Computed values

PET-OMat-S (machine-learned potential) predicts that the (10-10) surface of TiCrS2 (P-3m1) (11.7 Å film) has a surface energy γ of 0.61 J/m².
GGA-PBE gives a (010)-oriented surface of orthorhombic Al2GaSb3 (#44) (film thickness 6.6 Å) a VBM depth below vacuum of 4.74 eV.
GGA-PBEsol gives HgZnSnSeS3 (P1) a volumetric mass density of 5.415 g/cm³, a mean distance to the closest neighbouring atom of 2.388 angstrom, a cell parameter a of 5.632 angstrom, a unit cell dimension b of 5.668 angstrom, a lattice constant c of 6.631 angstrom and an average distance d_avg from S to the 3 nearest atoms of 2.435 angstrom.
r²SCAN gives monoclinic Mg3SeTe2 (#12) a ΔHf of -1.11 eV/atom.
vdW-DF-cx gives the neutral Sb_{P} defect in orthorhombic GaIn3PSb3 (#25) (supercell size: 32 atoms, reference: pure elements) (remark: doubtful: it includes the strain energy of another functional's geometry) a formation enthalpy of -0.13 eV.
r²SCAN gives the (110) surface of Heusler LiAg2In (Fm-3m) (4.7 Å film) a N(E) within ~0.2 eV of EF of 0.586 states/eV per atom.
PBE0 gives a sheet of Ti4N4Cl3Br (Fmm2) (1 layer) (remark: doubtful) a VBM depth below vacuum of 7.55 eV.
GFN1-xTB (tight binding) predicts that In2Ga5P7 (Imm2) has a GH of 36.27 GPa, a Young's modulus (Voigt–Reuss–Hill average) of 93.06 GPa, an isotropic Poisson ratio (VRH) of 0.283 and a calculated Vickers hardness (empirical relation) of 5.477 GPa.
MACE-MPA-0 (machine-learned potential) predicts that the Sb_{Se} defect (site 1 of 3) in trigonal ordered PtS0.5Se1.5 (#156) (1-in-12 replacement) (remark: doubtful: it includes the strain energy of another functional's geometry) has a ΔE_sub of 0.19 eV.
Vashishta (force field) predicts that the (10-10) surface of wurtzite InP (P63mc) (14.6 Å film) has a surface energy γ of 0.50 J/m². In experiments on InP (F-43m), the surface energy is 0.86 J/m² (single crystal, (110) face, indentation bend fracture).
HSE06@PBE gives stishovite (silicon(IV) oxide) (#136) a calculated band gap of 7.31 eV. In experiments on it, the optical gap is 8.75 eV (single crystal, 290 K, optical absorption threshold).
rev-vdW-DF2 gives Zn incorporated on the B sublattice in rhombohedral GaBNSb (R3m, #160) (1 in 7) a cell parameter a of 3.515 angstrom, a lattice constant c of 17.77 angstrom, an average nearest-neighbor distance at the doped site of 1.938 angstrom and a relative variation of the volume per atom of 3.005 %.
rSCAN predicts that a two-dimensional structure of Al2CuS4 (remark: doubtful) has a workfunction of 7.00 eV.
PBE+D4 predicts that a two-dimensional structure of 2H β-gallium monoselenide (2 ML) has a conduction band minimum below the vacuum level of 3.93 eV. Experiment gives GaSe (phase not stated) an electron affinity of 3.35 eV.
GGA-PBEsol predicts that a (11-20)-oriented surface of hexagonal N2NbV (#187) (film thickness 5.7 Å) has a mean distance to the closest neighbouring atom of 1.966 angstrom, a slab thickness between the outermost nuclei of 4.239 angstrom and a shortest interatomic distance of 1.877 angstrom.
GGA-PBE gives the (100) surface of ZrO2 (P42/nmc) (9.0 Å film) (remark: doubtful: it includes the strain energy of another functional's geometry) a surface energy γ of 1.30 J/m². Experimentally, ZrO2 (tetragonal, P42/nmc) has a mean surface energy of 0.9 J/m² (powder, nanostructure, surface enthalpy, nanocrystalline, area from XRD crystallite size, oxide melt solution calorimetry).
HSE predicts that a two-dimensional structure of hexagonal boron monoarsenide (#194) (4 ML) has a VBM depth below vacuum of 5.26 eV.
GGA-PBEsol gives cubic ordered KI0.25Cl0.75 (#221) a compression modulus of 16 GPa.
PET-MAD-S 1.6 (machine-learned potential) predicts that hexagonal CN2TiW2 (#187) has a GH of 196.5 GPa, a Young's modulus (Voigt–Reuss–Hill average) of 475.7 GPa, an elastic constant C11 of 499.2 GPa, an elastic constant C12 of 158.0 GPa, an elastic constant C13 of 125.4 GPa and an elastic constant C33 of 658.2 GPa.
r²SCAN gives a (110)-oriented surface of β-zinc pyrovanadate (#12) (film thickness 10.1 Å) a mean distance to the closest neighbouring atom of 1.770 angstrom, a slab thickness between the outermost nuclei of 9.384 angstrom and a shortest interatomic distance of 1.705 angstrom.
r²SCAN+rVV10 predicts that a two-dimensional structure of trigonal BrCdI (#156) (4 ML) (remark: doubtful) has a VBM depth below vacuum of 6.82 eV.
PET-OMat-S (machine-learned potential) predicts that the neutral Na_{i} defect in rhombohedral BrFNa2 (#166) (supercell size: 52 atoms, reference: pure elements) has a formation enthalpy of 0.45 eV.
HSE predicts that a two-dimensional structure of monoclinic ordered WS1.5Se0.5 (#10) (2 ML) has a calculated band gap of 1.93 eV.
GGA-PBEsol predicts that the Al_{Cd} defect (next to 1 S and 3 Te) in trigonal ordered CdS0.5Te0.5 (#156) (12.5% Al doping) has a cell parameter a of 4.351 angstrom, a lattice constant c of 7.059 angstrom, an average distance from the dopant site to its 4 nearest neighbors of 2.551 angstrom and a relative variation of the volume per atom of -0.308 %.
rev-vdW-DF2 predicts that the Bi_{Si} defect in orthorhombic CHf2Si (#31) (1-in-8 replacement) has a N(E) within ~0.4 eV of EF of 0.448 states/eV per atom.
GGA-PBEsol predicts that the (010) surface of Sn2SiGe3 (Cm) (4.3 Å film, hydrogen-capped) (remark: doubtful: it includes the strain energy of another functional's geometry) has a surface energy γ relative to the bulk crystal and gas-phase H2 of 0.338 J/m².
B3LYP predicts that the neutral Va_{Mg} defect in tetragonal MgMn3Te4 (#115) (32-site supercell) has a calculated maximum bandgap in the neighbourhood of the Fermi energy of 1.998 eV, a calculated energy separation between the highest filled and lowest empty states of 0.857 eV, a cell spin magnetic moment of 2 Bohr magnetons and a highest spin magnetic moment among all atomic sites of 4.299 Bohr magnetons.
GGA-PBEsol gives the Ga_{Sn} defect (site 2 of 2) in rhombohedral CdO6Sn2Zn (#146) (1-in-8 replacement) a ΔE_sub of 1.53 eV.
rev-vdW-DF2 gives a (110)-oriented surface of tetragonal Mo4Ta (#87) (film thickness 14.9 Å) a workfunction of 4.06 eV.
HSE06@PBE gives a (010)-oriented surface of monoclinic ordered Hf0.5Zr0.5O2 (#7) (film thickness 5.0 Å) a calculated min. direct gap of 5.293 eV.
LDA gives rhombohedral SSb2SeTe (#160) a calculated band gap of 0.65 eV.
PBE+D3(BJ) predicts that trigonal NbS2Se2W (#156) has a cell parameter a of 3.285 angstrom and a lattice constant c of 12.34 angstrom.